DFT results

* NaCl-type zinc monoselenide, +3% isotropic strain within the (001) plane: LDA (remark: without LO-TO splitting) highest zone-center phonon 143 cm-1 [lab value: unstrained ZnSe (zincblende, F-43m): highest zone-centre phonon = 207 cm⁻¹ (Raman scattering)]